Compound & Symmetry & Case & Functional & Remark & Result & experimental value \\
\hline
TiZrGeSi₃(100) slab & #5 & t_film = 8.7 Å & DFT-r2SCAN & - & γ_surf 1.51 J/m2 & - \\
Pb3SnSe4 & I4/mmm & (100) surface, 15.2 Å film & HISS & - & calculated Eg (direct) 0.800 eV & - \\
ordered InP₀.₆₂₅Sb₀.₃₇₅ & #8 & neutral Sb-on-P antisite defect (site 1 of 5), 32-site supercell, all Δμ = 0 relative to the elemental phases & DFT-HSE06 & doubtful: it includes the strain energy of another functional's geometry & defect formation energy 0.38 eV & - \\
Co₂CrTi & #123 & neutral Cr vacancy, periodic cell with 32 atoms & PBEsol+DMFT & - & largest lasting magnetic moment of any d shell in the paramagnetic regime 3.124 Bohr magnetons; maximum short-time (τ = 0) d-shell moment 3.469 Bohr magnetons & - \\
PtW & #38 & Co substitutional on Pt (next to 4 Pt and 8 W), site fraction 1/18 & r2SCAN+rVV10 & - & electronic density of states near the Fermi level (within about 0.4 eV) 0.572 states/eV per atom & - \\
BaNiZnAs2 & I-4m2 & - & DFT-PBEsol & - & ΔHf -0.61 eV per atom & - \\
Ir₅VSc₂B₂ & #127 & C substitutional on B, site fraction 1/8 & DFT-r2SCAN & doubtful & M_tot per cell 5.799 Bohr magnetons & - \\
PbSbO₂I & - & (110) thin film, thickness t ≈ 11 Å (ordered-cell indices), Cl substitution at the outermost I sites & HISS & - & calculated band gap Eg 3.68 eV & - \\
Ba2ScSnO6 & Fm-3m & - & DFT-HSE06 & - & electronic density of states near the Fermi level (within about 0.4 eV) 0.587 states/eV per atom & - \\
GaAl2BAs4 & R3m & neutral As-on-Al antisite (site 2 of 2), 32-atom cell, from the pure elements & DFT-HSE06 & doubtful: it includes the strain energy of another functional's geometry & defect formation energy 2.86 eV & - \\
PdTiSi(110) slab & #62 & t_film = 6.4 Å & DFT-HSE06 & - & work function Φ 3.98 eV & - \\
AlNb₂Sb₃ & #115 & neutral Al-on-Sb antisite defect (8-fold site), 24-site supercell, all Δμ = 0 relative to the elemental phases & DFT-PBEsol & - & defect formation energy 0.04 eV & - \\
Au3Cu & P63/mmc & - & r2SCAN-L & - & electronic density of states near the Fermi level (within about 0.2 eV) 0.316 states/eV per atom & - \\
Pd₂Pt₅Mg(100) slab & #139 & t_film = 7.8 Å & DFT-r2SCAN & - & average nearest-neighbor distance 2.708 Å; film thickness (nucleus to nucleus) 6.273 Å; shortest interatomic distance 2.677 Å & - \\
Mg2Sc3Ni2 & Cmmm & (110) surface, 10.8 Å film & DFT-HSE06 & - & electronic density of states near the Fermi level (within about 0.2 eV) 0.588 states/eV per atom; near-EF spin polarization 14.86 %; maximum local spin moment 0.648 Bohr magnetons & - \\
Ca2Ni2Ga3 & C2/m & (100) surface, 13.4 Å film & DFT-r2SCAN & - & average nearest-neighbor distance 2.524 Å; film thickness (nucleus to nucleus) 11.72 Å; shortest interatomic distance 2.388 Å & - \\
beta-ZnP₂ & - & - & DFT-HSE06 & - & calculated widest band gap in the vicinity of the Fermi level 1.494 eV; calculated ε(lowest unoccupied) − ε(highest occupied) 1.494 eV & band gap 1.6 eV (beta, monoclinic, exciton optical spectroscopy) \\
Rh₆VZr & #123 & Mo substitutional on vanadium, site fraction 1/4 & r2SCAN+SOC & - & electronic density of states near the Fermi level (within about 0.4 eV) 0.689 states/eV per atom & - \\
In₇Te₁₀ & #155 & Pb substitutional on Te (site 4 of 5), site fraction 1/20 & DFT-r2SCAN & - & substitution energy E_sub 1.50 eV & - \\
mullite-type Fe₄Bi₂O₉ & - & - & DFT-PBEsol & not the ground state & electronic density of states near the Fermi level (within about 0.4 eV) 0.585 states/eV per atom; near-EF spin polarization -61.49 %; maximum local spin moment 3.445 Bohr magnetons & ordered moment 3.73 μB (single crystal, for Fe, 15 K, single-crystal neutron diffraction) \\
Zn₄Ag₈Ca & #12 & neutral interstitial Ca, periodic cell with 26 atoms & DFT (LDA) & - & electronic density of states near the Fermi level (within about 0.4 eV) 0.327 states/eV per atom & - \\
Ta2Mo3 & R-3m & neutral Ta vacancy, 35-atom cell, Ta-rich & r2SCAN+SOC & doubtful: it includes the strain energy of another functional's geometry & defect formation energy 4.74 eV & - \\
AlGa₂N₂P(100) slab & #44 & t_film = 6.8 Å & r2SCAN+SOC & - & conduction band minimum below the vacuum level 3.53 eV & - \\
SnInAg₁₄ & #123 & neutral In-on-Ag antisite defect (site 2 of 5), periodic cell with 32 atoms & DFT-HSE06 & - & electronic density of states near the Fermi level (within about 0.4 eV) 0.260 states/eV per atom & - \\
Cd₃Mg₂STe₄ & #8 & Cu substitutional on Cd (site 1 of 3), site fraction 1/9 & DFT-HSE06 & - & calculated widest band gap in the vicinity of the Fermi level 1.710 eV; calculated ε(lowest unoccupied) − ε(highest occupied) 0.000 eV & - \\
AgSrGe₃ & #107 & - & DFT-r2SCAN & - & calculated band gap Eg 0.00 eV & - \\
Al₂NiTa & #123 & - & r2SCAN+rVV10 & - & electronic density of states near the Fermi level (within about 0.2 eV) 0.432 states/eV per atom; mean magnitude of the group velocity on the Fermi surface 4.541 10⁵ m/s & - \\
Al₆CuRu₅ & #71 & neutral interstitial N atom, periodic cell with 24 atoms & DFT-HSE06 & - & electronic density of states near the Fermi level (within about 0.4 eV) 0.200 states/eV per atom & - \\
ZnCuMg₆(100) slab & #139 & t_film = 6.6 Å & HISS & - & electronic density of states near the Fermi level (within about 0.2 eV) 0.353 states/eV per atom & - \\
Co₅Fe(010) slab & #65 & t_film = 21.0 Å & DFT-HSE06 & - & electronic density of states near the Fermi level (within about 0.2 eV) 0.377 states/eV per atom; near-EF spin polarization -39.96 %; maximum local spin moment 3.289 Bohr magnetons & - \\
Al3InGa4P6Sb2 & Pm & - & DFT-r2SCAN & - & ρ 4.080 g cm⁻³; average nearest-neighbor distance 2.410 Å; unit cell dimension a 6.962 Å; lattice constant b 4.018 Å; unit-cell edge length c 13.36 Å; β (conventional cell) 99.99 deg & - \\
Mo₂MgSi₂ & #127 & W substitutional on Mo, site fraction 1/12 & DFT (LDA) & doubtful: it includes the strain energy of another functional's geometry & substitution energy E_sub 0.63 eV & - \\